Within MACE-MPA-0 (machine-learned potential), TaNiAl2 (space group Fm-3m) is found to have an atomic volume of 14 Å³/atom. Within hybrid DFT (HSE06), a 2D sheet of CuBr is found to have a conduction band minimum below the vacuum level of 3.1 eV. Within DFT (r2SCAN), trigonal CsRbI₂ (space group P-3m1) (remark: without LO-TO splitting) is found to have a highest-frequency Γ mode without LO–TO splitting of 81 1/cm. tetragonal Sr₄Al₂TaNbO₁₂ (space group I4/mmm) was studied in DFT (LDA) (remark: doubtful: it includes the strain energy of another functional's geometry), where its E_form equals -3.6 eV atom⁻¹. In experiments on unstrained GaP (zincblende, F-43m), the static permittivity is 11.1 (298 K). Within DFT (PBEsol), wurtzite GaP (space group P6₃mc) (+1% uniaxial strain along [11-20]) (remark: doubtful) is found to have a static εr of 12. hexagonal TiTaSi₂ (space group P-6m2) was studied in DFT (PBE), where its min. optical phonon freq. at Γ (imag. as negative) equals 132.1 1/cm. Within PBE+D3(BJ), InAlAsSb (space group Pmm2) is found to have an atomic volume of 28 Å³/atom. hexagonal MoP (space group P-6m2) (+2% biaxial strain in the (10-10) plane, other dimensions held) was studied in DFT (r2SCAN), where its DOS near EF (about ±0.2 eV) equals 0.388 states/eV per atom, its mean carrier speed at the Fermi energy equals 6.172 10⁵ m/s, its energy difference ΔE with respect to the unstrained lattice equals 19.65 meV atom⁻¹ and its mean in-plane stress σ∥ (positive = tensile) equals 10.68 GPa. trigonal YLuO₃ (space group P3m1) (-2% biaxial strain in the (0001) plane) was studied in SCAN, where its hole effective mass (harmonic mean over directions) equals 0.951 m₀. As measured, In5P3As2 (alloy, F-43m) has a band gap of 0.93 eV (film, 4 K, photoluminescence). Within HSE06+D3(BJ), rhombohedral In₅P₃As₂ (space group R3m) is found to have a calculated minimum direct band gap of 0.623 eV. tetragonal Na₂Mg₂CS (space group P4mm) (-0.75% biaxial strain in the (001) plane) was studied in DFT (PBEsol), where its lattice parameter a equals 4.052 Å, its lattice constant c equals 6.499 Å, its theoretical density equals 2.158 g/cc, its mean nearest-neighbour distance equals 2.443 Å, its minimum first-shell coordination distance d_min of Na equals 2.657 Å and its maximum distance from Na to its first-shell neighbors equals 3.213 Å. Experimentally, unstrained HCdOCl (P63mc) has a = 3.665, c = 10.23 Å (diffraction). hexagonal HCdOCl (space group P6₃mc) (+1.2% uniaxial strain along [11-20]) was studied in DFT (PBE), where its lattice parameter a equals 3.728 Å, its lattice constant c equals 10.64 Å, its theoretical density equals 4.239 g/cc, its mean nearest-neighbour distance equals 1.746 Å, its minimum first-shell coordination distance d_min of Cl equals 2.717 Å and its maximum distance from Cl to its first-shell neighbors equals 2.834 Å. Within DFT (PBE), orthorhombic SnWO₅ (space group Pmn2₁) (-1.5% uniaxial strain along [100]) is found to have a conduction-band effective mass of 0.80 m₀. orthorhombic Ca₂Si (-1% uniaxial strain along [010]) was studied in DFT (PBEsol), where its energy difference ΔE with respect to the unstrained lattice equals 0.495 meV atom⁻¹ and its uniaxial stress (+ tensile, − compressive) equals -0.564 GPa. Within DFT (r2SCAN), monoclinic Hf₃NbO₈ (space group P2/m) is found to have an E_form of -3.5 eV atom⁻¹. Within DFT (PBEsol), orthorhombic VW₃Si₄ (space group Pmm2) is found to have a theoretical density of 10.38 g/cc, a mean nearest-neighbour distance of 2.489 Å, a lattice parameter a of 3.045 Å, a lattice parameter b of 7.186 Å, a lattice constant c of 5.223 Å and an average V-site bond length (12 nearest neighbors) of 2.752 Å.